DFT results

tetragonal Cu₂CdGeSe₄
functional: GLLB-SC
electronic band gap (DFT, GLLB-SC): 0.54 eV
experiment: band gap = 1.29 eV (α, stannite type)

spinel ZnAl₂S₄
functional: r2SCAN+rVV10
atomic volume: 17.8 Å³/atom
experiment: volume = 17.88 Å³/atom (diffraction)

Ta3VP4 [Pmm2]
functional: r²SCAN
shear modulus G: 124 GPa
modulus of elasticity in tension: 310 GPa

CoFe2O4 [P4122]
functional: r2SCAN+U
formation energy from the elements: -1.60 eV/atom
experiment: CoFe2O4 (Fd-3m): formation enthalpy = -1087.4 kJ/mol, or -1.61 eV/atom (298 K)

lanthanum manganese rhodium phosphide La₂Mn₃RhP₄ [P4̄m2]
functional: r²SCAN
shear modulus G: 33 GPa
modulus of elasticity in tension: 87 GPa

strontium copper manganese nitride SrCu₂MnN₂ [P4/nmm]
functional: r²SCAN
atomic volume: 13.7 Å³/atom

cesium yttrium copper phosphide Cs₂YCuP₂ [P4̄m2]
functional: r2SCAN+rVV10
net spin moment: 0.00 μB per atom

yttrium zirconium tungsten carbide Y₄Zr₅W₂C₈ [C2/m]
functional: r²SCAN
atomic volume: 15.3 Å³/atom

InAl(BO₃)₂ [R3̄]
functional: r²SCAN
optical dielectric constant calculated with r2SCAN: 3.27

ordered Ga₀.₈₇₅Al₀.₁₂₅Sb [F4̄3m]
functional: derived from HSE06, and from the study of doping limits (r2SCAN+rVV10, against HSE06's band edges)
energy difference between the n-type and p-type doping limits: 1.84 eV

LaNi₂Zn₃ intermetallic [Amm2]
functional: r²SCAN
theoretical density: 7.74 g/cm3
energy relative to the most stable decomposition products: 54 meV atom⁻¹
cohesive energy of the solid: 3.26 eV/atom
D(EF): 0.89 per eV per atom

mercury beryllium telluride HgBe₂Te₃ [Cc]
functional: r2SCAN+rVV10
atomic volume: 25.9 Å³/atom